Computed values

Compound	Symmetry	System	Method	Remark	Volume [Å³/atom]	observed
SnO2	P6222	-	DFT (LDA)	-	21.8	SnO2 (P42/mnm): volume 11.91 Å³/atom (diffraction)
ZrN	P63/mmc	biaxially strained by +3% in the (0001) plane	DFT (LDA)	-	12.1	unstrained ZrN (Fm-3m): volume 11.99 Å³/atom (diffraction)
CoAs2	Pa-3	-	DFT (PBEsol)	-	15.3	CoAs2 (P21/c): volume 15.42 Å³/atom (diffraction)
chalcopyrite CuInS2	-	-	DFT (PBE)	-	22.0	volume 21.22 Å³/atom (diffraction)
ordered WGe0.25Si1.75	Amm2	at 2 GPa	DFT (r2SCAN)	-	13.5	-
Al5N4As	I-4	-	DFT (PBE)	-	12.5	-
RbCuTiN2	P-4m2	ε_[001] = +0.75%, uniaxial	DFT (PBEsol)	-	16.4	-
AuBe5-type ZrNi5	F-43m	-2.4% biaxial strain in the (111) plane	EAM (force field)	-	11.8	-
α-TiNBr	Pmmn	+1.5% biaxial strain in the (001) plane	r2SCAN+rVV10	-	18.6	unstrained TiNBr (Pmmn): volume 18.26 Å³/atom (diffraction)
PbZn3Te4	P3m1	-	DFT (PBE)	-	33.4	-
ordered Sn0.5Si0.5O2	P21	at 7.5 GPa	DFT (PBE)	-	12.1	-
Sr2HfZrO6	Pmna	-	SevenNet-l3i5 (machine-learned potential)	-	14.2	-
PtCu5Al2	R-3m	at 6 GPa	PET-OMAD-S (machine-learned potential)	-	12.0	-
AgZr2	I4/mmm	-	EAM (force field)	doubtful: it relaxed to a cell whose proportions differ from the given one's by over 8%	21.4	volume 21.08 Å³/atom (diffraction)
Ba2ZrTiO6	P4/mmm	ε_[001] = -0.5%, uniaxial	DFT (PBEsol)	-	13.6	-
ordered Ta0.5Nb0.5W	C2/m	C2/m atomic arrangement with 44% mixed pairs	DFT (PBE)	-	17.1	-
Hg3Cd	P63/mmc	-	PET-OMAD-S (machine-learned potential)	-	22.5	-
Li2MgPb	P63/mmc	-1.2% biaxial strain in the (10-10) plane	DFT (PBEsol)	-	21.7	unstrained Li2MgPb (Fm-3m): volume 19.49 Å³/atom (diffraction)
bcc Zr	-	-	DFT (r2SCAN)	-	22.9	volume 23.72 Å³/atom (diffraction)
Li2MgGeO4	C2/m	-	DFT (PBEsol)	-	8.8	-
WIrCoAl	P4mm	-	DFT (r2SCAN)	-	13.2	-
ZrTiV4Si12	P2	-	MACE-MPA-0 (machine-learned potential)	-	13.5	-
Ni6GaBi	Pmm2	biaxially strained by +3% in the (010) plane	PET-OMat-S (machine-learned potential)	-	13.0	-
In3AsSb2	P3m1	biaxially strained by +0.5% in the (0001) plane	SevenNet-0 (machine-learned potential)	-	34.4	-